First-principles data

crystal; space group; system; method; remark; result; measured
C5H5BrNO4Re; P-1; pressure: 1 GPa; CAM-B3LYP; -; computed VBM–CBM gap 7.1 eV; -
SrPtAl; P2_13; fixed SrPtGa cell; PBEsol; -; density of states within about 0.4 eV of the Fermi energy 0.508 states/eV per atom; -
NbAg2; Immm; -; PET-OMat-S (machine-learned potential); -; mean atomic volume 18 Å^3/atom; -
MgSbTe2Cl; C2/m; -; DSH; -; computed Eg (direct) 1.958 eV; -
YNbGe; I4/mmm; -; WC; -; computed VBM–CBM gap 0.0 eV; -
MgZn2Te3; Imm2; -; r2SCAN; -; mean atomic volume 30 Å^3/atom; -
C4H6N4O3S2; P-1; -0.5% biaxial strain in the (100) plane; DD-r2SCANH; -; computed Eg (direct) 6.219 eV; -
Pt2MoTeSe5; Cm; -; PBEsol; -; mean bond length between the Mo site and its 6 nearest neighbours 2.573 Å; -
CdZnSSe; P6_3mc; (10-10) plane strained biaxially by +1%; HSE06; -; "computed Eg (direct) 2.145 eV; energy difference ΔE with respect to the unstrained lattice 1.161 meV/atom; average in-plane stress (σxx + σyy)/2 (tensile > 0) 0.954 GPa"; Cd0.5Zn0.5S0.5Se0.5 (wurtzite, P63mc): band gap = 2.45 eV (film, 300 K, optical transmission)
MnFePt6Ni; Fmm2; -; HSE06; -; "density of states within about 0.2 eV of the Fermi energy 0.313 states/eV per atom; near-EF spin polarization -11.79 %; maximum local spin moment 4.159 μ_B"; -
HfFe6Ge6; P6/mmm; -; WC; -; net spin moment 0.6 μ_B/atom; -
B3AlP4; Amm2; -; r2SCAN; -; bulk modulus K 134 GPa; -
C13H12N2O2; P-1; -; rVV10; -; "a-axis length 6.448 Å; unit cell dimension b 8.817 Å; unit cell dimension c 10.62 Å; crystal density 1.434 g/cm^3; average nearest-neighbour interatomic distance 1.159 Å; shortest bond length from H to its first coordination sphere 1.088 Å"; a = 6.737, b = 9.515, c = 10.495 Å (single crystal, 298 K, single-crystal X-ray diffraction, on the paper's own axes)
infinite-layer LaNiO2; -; +2.4% [001] uniaxial strain; LDA+U; -; "density of states within about 0.2 eV of the Fermi energy 0.118 states/eV per atom; near-EF spin polarization 56.14 %; maximum local spin moment 0.960 μ_B"; -
NiO2F; C222_1; -; r2SCAN; -; "density of states within about 0.2 eV of the Fermi energy 0.512 states/eV per atom; Voigt–Reuss–Hill shear modulus 51.95 GPa; isotropic Young's modulus in the Voigt–Reuss–Hill (VRH) scheme 135.7 GPa; ν_VRH 0.306; polycrystalline longitudinal elastic wave velocity vl 6.176 km s⁻¹; polycrystalline transverse sound velocity 3.263 km s⁻¹"; -
Al4Se4BrClI2; P1; -; LAK; doubtful; electron effective mass 0.44 mₑ; -
U3Si2C2; I4/mmm; -; HISS; -; "density of states within about 0.2 eV of the Fermi energy 0.282 states/eV per atom; near-EF spin polarization 20.91 %; maximum local spin moment 1.792 μ_B"; -
Co2B3; P63/mmc; -; HISS; -; computed VBM–CBM gap 0.0 eV; -
Zr2TiGe6; C222; -; PET-OMat-S (machine-learned potential); -; mean atomic volume 18 Å^3/atom; -
ZnGa2SeTe3; P1; ordering with P1 symmetry, 50% of pairs unlike; HSE06; -; mean atomic volume 29 Å^3/atom; -
BaSrPt; P4/nmm; -; PET-MAD-S 1.6 (machine-learned potential); -; heat of formation -0.6 eV/atom; -
HfTiS4; P-3m1; -; PET-OMat-S+D3(BJ) (machine-learned potential); -; mean atomic volume 20 Å^3/atom; -
Cs2InF5; P4/mmm; -; HSE06; -; "a-axis length 6.762 Å; unit cell dimension c 4.263 Å; crystal density 4.052 g/cm^3; average nearest-neighbour interatomic distance 2.358 Å"; -
MgSnPAs; I212121; -; PET-OMat-S (machine-learned potential); -; mean atomic volume 27 Å^3/atom; -